Measurements on Co2NbGa (Fm-3m) find a saturation moment per atom of 0.3475 μB. At the r2SCAN meta-GGA level, Heusler Co2NbGa shows a largest atomic moment of 1.18 μB, a magnetisation of 0.45 T, a size of the spin polarisation at Fermi level of 100 % and a lead of parallel spins over the best other order of 121 meV per magnetic atom. At the r2SCAN meta-GGA level, monoclinic Gd1 Mo1 O16 Zr6 (C2, no. 5) (remark: the magnetic order is undecided) shows a largest atomic moment of 6.87 μB, a magnetisation of 0.34 T and a lead of parallel spins over the best other order of 0.0 meV per magnetic atom. According to HSE06 hybrid DFT, tetragonal Ba1 Co2 La2 O8 Th1 (P4/mmm, no. 123) has a largest atomic moment of 2.51 μB and a magnetisation of 0.00 T. In experiments on Fe5 Si3 (D8_8 (Mn5Si3 type), P63/mcm), the ordered moment is 1.05 μB (for Fe, 0 K, 4d site). In experiments on Fe5 Si3 (P63/mcm), the saturation magnetisation is 0.75 T. According to r2SCAN meta-GGA, orthorhombic Fe5 Si3 (Cmmm, no. 65) has a largest atomic moment of 2.87 μB, a magnetisation of 0.00 T, a size of the spin polarisation at Fermi level of 0.00 % and a lead of parallel spins over the best other order of -5.7 meV per magnetic atom. At the r²SCAN+U level, triclinic F40 Li1 Ni7 Ti1 Y7 (P1, no. 1) (remark: the magnetic order is undecided) shows a largest atomic moment of 1.75 μB, a magnetisation of 0.03 T and a lead of parallel spins over the best other order of -7 meV per magnetic atom. At the r2SCAN meta-GGA level, rhombohedral Co1 Mn3 Si4 (R3, no. 146) shows a largest atomic moment of 2.10 μB, a magnetisation of 0.79 T, a size of the spin polarisation at Fermi level of 58 % and a lead of parallel spins over the best other order of 34 meV per magnetic atom. At the r²SCAN+U level, NiMn2TiO6 (R3) shows a largest atomic moment of 4.09 μB, a magnetisation of 0.00 T and a lead of parallel spins over the best other order of -38 meV per magnetic atom. At the r²SCAN+rVV10 level, Cs6OTe (R-3m) (remark: the magnetic order is undecided) shows a largest atomic moment of 0.01 μB, a magnetisation of 0.02 T and a size of the spin polarisation at Fermi level of 14 %. At the r2SCAN meta-GGA level, tetragonal Co1 Ti1 Zn2 (I4/mmm, no. 139) shows a largest atomic moment of 1.58 μB, a magnetisation of 0.00 T, a size of the spin polarisation at Fermi level of 0.00 % and a lead of parallel spins over the best other order of -219 meV per magnetic atom. At the r2SCAN meta-GGA level, cubic Fe1 Ru2 Ta1 (Fm-3m, no. 225) shows a largest atomic moment of 3.48 μB, a magnetisation of 0.95 T, a size of the spin polarisation at Fermi level of 18 % and a lead of parallel spins over the best other order of 167 meV per magnetic atom. According to r²SCAN+U, orthorhombic As7 Cr8 O48 Pa1 Sn8 (Cmm2, no. 35) (remark: the magnetic order is undecided) has a largest atomic moment of 2.45 μB, a magnetisation of 0.00 T and a lead of parallel spins over the best other order of -1 meV per magnetic atom. According to r2SCAN meta-GGA, tetragonal Cd4 Cu2 In1 S8 Zn1 (P-42m, no. 111) has a largest atomic moment of 0.31 μB, a magnetisation of 0.00 T, a size of the spin polarisation at Fermi level of 0.00 % and a lead of parallel spins over the best other order of -7 meV per magnetic atom.